DFT results

* NbO-type MoN: MS1 near-Fermi-level density of states (DOS, window half-width ≈ 0.2 eV) 0.365 states/eV per atom, ΔE relative to P63/mmc 30.27 meV per atom
* Cs2Cd2AsBi [P4mm]: DFT (LDA) K_0 28 GPa
* Ge6H12N3OP [R3m]: rVV10 minimum optical phonon frequency ω_min at the Γ point (imaginary modes negative) 23.92 cm^-1
* Al3InN2Sb2 [Cmm2]: DFT (LDA) near-Fermi-level density of states (DOS, window half-width ≈ 0.2 eV) 0.278 states/eV per atom
* zinc-blende BN: DFT (LDA) static dielectric constant ε_0 6.7 [measured: static permittivity 7.1 (cubic, 300 K, IR reflectivity)]
* Cu2Pt3Rh2 [R3m], P = 4 GPa: PET-MAD-S 1.6 (machine-learned potential) cell volume per atom 13.7 A^3/atom
* Ni5Co [C2/m]: optB88-vdW net spin moment 0.78 μ_B/atom
* Pt4LaBa [F-43m]: DFT-PBEsol (remark: without LO-TO splitting) highest-frequency Γ mode without LO–TO splitting 196 cm^-1
* InNbO4 [P2/c], +2% biaxial strain in the (001) plane: hybrid DFT (HSE06) computed electronic band gap 4.76 eV
* NpTe [Fm-3m]: DFT-PBEsol near-Fermi-level density of states (DOS, window half-width ≈ 0.2 eV) 4.194 states/eV per atom, Fermi-surface average of v_F 0.856 10⁵ m/s, electron spin polarization in an energy window around E_F 89.76 %, Voigt–Reuss–Hill shear modulus 30.53 GPa, polycrystalline Young's modulus (Hill) 79.41 GPa, stiffness matrix element C11 198.9 GPa
* Al3In4N2Sb5 [R3m]: DFT-PBEsol enthalpy of formation 0.15 eV/atom
* W3Ta2 [R-3m], uniaxial strain ∥ [0001]: -4.5%: DFT-PBEsol cell volume per atom 16.0 A^3/atom
* α-N [Pa-3], at 8 GPa: HSE06+D3 computed minimum direct band gap 8.620 eV [measured: N2 (Pa-3): optical gap 8.5 eV (film, 6 K, VUV absorption)]
* SnC [P6_3mc]: HSE06@PBE computed electronic band gap 1.59 eV
* FeSc2Mg [P4/mmm], (001) in-plane biaxial strain of -2%: HSE12 cell volume per atom 18.8 A^3/atom
* MoW3S8 [Imm2], P = 4 GPa: r2SCAN+rVV10 directional harmonic mean hole mass ⟨1/m_h*⟩⁻¹ 0.581 m0
* rhombohedral S [R-3], at 1 GPa: HLE17 directional harmonic mean hole mass ⟨1/m_h*⟩⁻¹ 3.173 m0
* InHgTeI [P3m1], under biaxial strain of +1.6% in the (0001) plane, other dimensions fixed: DD-RSH-CAM computed electronic band gap 1.50 eV
* Ni7PdPtFe3 [Pmmm]: DFT (r2SCAN) enthalpy of formation -0.12 eV/atom
* TiMnO4 [P21/c], +2% biaxial strain in the (001) plane: SevenNet-0 (machine-learned potential) ΔE vs. the undeformed cell 6.560 meV per atom, average in-plane normal stress (+ tensile, − compressive) 4.942 GPa
* RuFe2Sc3Si3 [Amm2], (001) in-plane biaxial strain of -1.2%: PBEsol+DMFT computed electronic band gap 0.00 eV
* famatinite-type GaIn3As4 [I-42m], uniaxial strain ∥ [001]: -3%: PET-OMat-S (machine-learned potential) ΔE vs. the undeformed cell 3.624 meV per atom, uniaxial stress (+ tensile, − compressive) -1.351 GPa
* InPd2Hf [P4/mmm]: AM05 cell volume per atom 17.3 A^3/atom
* Al2CrZr3C2 [P3m1]: SevenNet-0 (machine-learned potential) cell volume per atom 15.7 A^3/atom
* InPd2Pt [P4/mmm]: DFT-PBEsol minimum optical phonon frequency ω_min at the Γ point (imaginary modes negative) 111.1 cm^-1
* AlSc2Sb [Cmcm]: MACE-MPA-0 (machine-learned potential) (remark: without LO-TO splitting) highest-frequency Γ mode without LO–TO splitting 307 cm^-1
* Mo5WN3 [P3m1], (0001) in-plane biaxial strain of +2%: PET-MAD-S 1.6 (machine-learned potential) ΔE vs. the undeformed cell 12.45 meV per atom, average in-plane normal stress (+ tensile, − compressive) 8.317 GPa
* Ni8Co2Mn [C2/m]: MEAM (force field) cell volume per atom 11.1 A^3/atom
* Co2IrSc [P4/mmm], using the ScIrRh2 cell parameters: hybrid DFT (HSE06) computed electronic band gap 0.00 eV
* Cd4Al2Sr3 [C2/m]: DFT (r2SCAN) minimum optical phonon frequency ω_min at the Γ point (imaginary modes negative) 34.80 cm^-1
* Pb3CdSSe3 [Imm2], -1% uniaxial strain along [100]: mTASK average electron effective mass 0.35 m0
* cubic GaMn3 [Fm-3m]: DFT (r2SCAN) (remark: doubtful) cell volume per atom 14.6 A^3/atom